[DFT-PBEsol] FeNi2Ge [P4/mmm, tetragonal] (remark: not the ground state): density of states within about 0.2 eV of the Fermi level = 0.743 states/eV per atom, mean Fermi velocity = 2.068 10⁵ m/s, spin polarisation near the Fermi level = -63.33 %, largest spin moment on one atom = 2.052 μB
[DFT-r2SCAN] WVS2Te2 [P-6m2, hexagonal]: density of states within about 0.2 eV of the Fermi level = 0.269 states/eV per atom, spin polarisation near the Fermi level = -80.97 %, largest spin moment on one atom = 0.965 μB
[RPBE] CoPt [Pm-3m, cubic], on the lattice of CoTi: density of states within about 0.2 eV of the Fermi level = 1.591 states/eV per atom, mean Fermi velocity = 2.485 10⁵ m/s, spin polarisation near the Fermi level = -87.20 %, largest spin moment on one atom = 1.977 μB; vs lab value: CoPt (P4/mmm): ordered moment = 1.7 μB (for Co, on a powder)
[LDA (VWN)] Pt3TeSe5 [P3m1]: density of states within about 0.2 eV of the Fermi level = 0.332 states/eV per atom
[DFT-PBE] NiIr [R-3m, rhombohedral], on the lattice of NiCu: density of states within about 0.2 eV of the Fermi level = 1.282 states/eV per atom, mean Fermi velocity = 3.824 10⁵ m/s, largest spin moment on one atom = 0.000 μB
[SCAN] AgCu2Sb [F-43m, cubic]: density of states within about 0.2 eV of the Fermi level = 0.287 states/eV per atom, mean Fermi velocity = 6.277 10⁵ m/s
[DFT-PBEsol] Ti2NbCN2 [Imm2, orthorhombic], on the lattice of Zr2NbCN2: density of states within about 0.2 eV of the Fermi level = 0.435 states/eV per atom
[DFT-PBE] Li2PdCd [Fm-3m]: density of states within about 0.2 eV of the Fermi level = 0.333 states/eV per atom, mean Fermi velocity = 8.783 10⁵ m/s
[revPBE] HfZrNi6 [P-6m2, hexagonal]: density of states within about 0.2 eV of the Fermi level = 0.262 states/eV per atom
[DFT-r2SCAN] HgTe [P6422] (remark: doubtful): density of states within about 0.2 eV of the Fermi level = 0.021 states/eV per atom
[PBE+D3(BJ)] Na2BaNBr [P4/mmm]: density of states within about 0.2 eV of the Fermi level = 0.313 states/eV per atom
[revPBE] L12 ZrIr3 [Pm-3m]: density of states within about 0.2 eV of the Fermi level = 0.701 states/eV per atom, mean Fermi velocity = 5.028 10⁵ m/s